Computed values

crystal	case	functional	theoretical band gap [eV]	experiment
CdI2-type cobalt bromide	geometry from r2SCAN+U with rVV10 dispersion	HISS	4.5	CoBr2 (P-3m1): band gap = 3.0 eV (film, 1 layer, scanning tunnelling spectroscopy)